Simulation summary

We ran DFT-PBEsol on orthorhombic Cs4Ag2PBi (space group No. 38) and found that its volume is 37.9 A^3/atom. When NaLaZr2O6 (space group R3) is calculated with DFT-r2SCAN, the volume is 13.6 A^3/atom. Experimentally, CH4N2S (Pnma) at ambient pressure has a volume of 11.27 Å³/atom (diffraction). When thiourea phase V (CH4N2S) (under 2 GPa pressure) is calculated with r²SCAN+D3(BJ), the volume is 9.3 A^3/atom. We ran DFT (LDA) on orthorhombic SnGaLaCa (space group No. 38) and found that its volume is 27.7 A^3/atom. We ran DFT-HSE06 on Al3BAs4 (space group R3m) and found that its volume is 20.6 A^3/atom. When monoclinic RuLu2LiO6 (space group No. 12) is calculated with DFT-PBEsol, the volume is 11.1 A^3/atom. When rhombohedral ZnPt4O8 (space group No. 166) is calculated with DFT-PBEsol, the volume is 13.0 A^3/atom. When MnPt2Ni3 (space group Pmmm) (at 4 GPa) is calculated with PET-OMat-S (machine-learned potential), the volume is 12.6 A^3/atom. We ran optB88-vdW on hexagonal GaNiZr (space group No. 194) and found that its volume is 16.0 A^3/atom. When C10H12O8 (P-1) at ambient pressure is measured, the volume is 9.93 Å³/atom (295 K, diffraction). When C10H12O8 (space group P-1) (at 4.5 GPa) is calculated with r²SCAN+D3(BJ), the volume is 7.9 A^3/atom. We ran r²SCAN+rVV10 on VWSe3Te (space group C2/m) and found that its volume is 22.5 A^3/atom. We ran DFT-PBEsol on ZrPdSi (space group Pnma) and found that its volume is 16.1 A^3/atom. When rhombohedral Zn4Cd3HgTe8 (space group No. 160) is calculated with MACE-MPA-0 (machine-learned potential), the volume is 33.3 A^3/atom. We ran DFT-PBEsol on tetragonal PdMnN2 (space group No. 122) and found that its volume is 10.9 A^3/atom. When RhAgNiAl5 (space group P3m1) (at 6 GPa) is calculated with mBEEF, the volume is 14.3 A^3/atom. In the lab, HgO (Imm2) shows a volume of 16.13 Å³/atom (diffraction). We ran DFT-PBEsol on HgO (space group P63mc) (remark: doubtful: two programs disagree under PBEsol) and found that its volume is 17.5 A^3/atom. When orthorhombic GaBNP (space group No. 35) is calculated with r²SCAN+D3(BJ), the volume is 16.3 A^3/atom. When Sc3In3Sb2Se4 (space group P-1) is calculated with DFT-r2SCAN, the volume is 26.3 A^3/atom. When tetragonal Co4WTa5 (space group No. 123) is calculated with HISS, the volume is 14.4 A^3/atom. We ran DFT-HSE06 on rhombohedral ZnHg2MgTe4 (space group No. 160) (ordered R3m structure with 30% unlike-atom pairs) and found that its volume is 33.3 A^3/atom. When cubic PbPd7 (space group No. 225) (under 8 GPa pressure) is calculated with DFT-PBEsol, the volume is 14.9 A^3/atom. We ran DFT-r2SCAN on tetragonal Ag6TaMg (space group No. 123) and found that its volume is 17.5 A^3/atom. We ran DFT-PBEsol on tetragonal AgBa2SbO6 (space group No. 87) (uniaxial [001] strain of -1.2%) and found that its volume is 14.3 A^3/atom. We ran DFT (LDA) on monoclinic Cr2MoWC2 (space group No. 6) and found that its volume is 10.8 A^3/atom. We ran DFT-r2SCAN on orthorhombic Ga2RhO6 (space group No. 58) and found that its volume is 10.6 A^3/atom. When trigonal HgZn7Se7Te (space group No. 156) (uniaxial [0001] strain of +2%) is calculated with DFT-r2SCAN, the volume is 24.5 A^3/atom. We ran DFT-PBEsol on monoclinic Ti5ScN6 (space group No. 12) (under 4 GPa pressure) and found that its volume is 9.4 A^3/atom. When unstrained C18H12CuS12 (P-1) is measured, the volume is 12.90 Å³/atom (293 K, diffraction). When C18H12CuS12 (space group P-1) (+0.75% biaxial strain in the (010) plane) is calculated with HSE06+D3(BJ), the volume is 12.3 A^3/atom. We ran DFT-PBEsol on tetragonal Al3FeSc4 (space group No. 123) and found that its volume is 17.7 A^3/atom. When ScGa2Al4P7 (space group Imm2) is calculated with PET-OMAD-S (machine-learned potential), the volume is 21.1 A^3/atom. When trigonal Ni2Cu3 (space group No. 164) is calculated with DFT-r2SCAN, the volume is 12.4 A^3/atom. We ran rVV10 on triclinic C8H5IN4 (space group No. 2) (under 3 GPa pressure) and found that its volume is 10.4 A^3/atom.